Computed values

compound, symmetry, case, theory, remark, result, experimental value
cubic CsGeCl3, Pm-3m, -, optB88-vdW, -, hole mass (harmonic mean over directions) 0.112 m_e, -
ilmenite-type sodium niobate, -, -, LDA, doubtful, hole mass (harmonic mean over directions) 2.595 m_e, -
Ni₃Sn₂Sb₂ (nickel tin antimonide), "C2/m, no. 12", +1.5% uniaxial strain along [001], LDA, -, volume 17.4 Å³ per atom, -
InGaAl₂O₆ (indium gallium aluminum oxide), "R3, no. 146", at 2.5 GPa, PBEsol, -, static permittivity 12.2, -
wurtzite InAs, P63mc, -3% biaxial strain in the (0001) plane, PBE, -, strain normal to the (0001) plane 1.638 %, -
Al₂Ga₂PSb₃, "P-4m2, no. 115", on the lattice of Ga2Al2AsSb3, PBEsol, -, lowest optical phonon at the zone centre (negative if imaginary) 53.63 cm⁻¹, -
NbRu2IrO8, Imm2, at 10 GPa, PBE, -, density of states within about 0.4 eV of the Fermi level 0.464 states/eV per atom, -
B1 sodium hydride, -, +2.4% uniaxial strain along [001], HSE06@PBE, -, theoretical smallest direct gap 5.748 eV, -
InGaP₂ (indium gallium phosphide), "P3m1, no. 156", -, PW91, -, theoretical smallest direct gap 0.397 eV, "InGaP2 (alloy, F-43m): band gap 1.9 eV (295 K)"
Ag₂InVO₅ (silver indium vanadium oxide), "P4mm, no. 99", -, PBEsol, doubtful, density of states within about 0.2 eV of the Fermi level 0.212 states/eV per atom, -
intermetallic Mn₆CuAl, "P4/mmm, no. 123", -, PBEsol, doubtful, volume 11.4 Å³ per atom, -
YInAlN3, Imm2, -, optB88-vdW, -, theoretical band gap 1.35 eV, -
Ru₃O₄ (ruthenium oxide), "I4₁/amd, no. 141", on the lattice of Fe3O4, PW91, -, density of states within about 0.4 eV of the Fermi level 0.962 states/eV per atom, -
NbWO5, I4mm, -, PBE, -, density of states within about 0.2 eV of the Fermi level 0.284 states/eV per atom, -
intermetallic Au₂In, "P6₃/mmc, no. 194", -, PBEsol, -, density of states within about 0.2 eV of the Fermi level 0.278 states/eV per atom, -
WMoS3Se, P3m1, -, HSE06@PBE, -, theoretical band gap 1.21 eV, -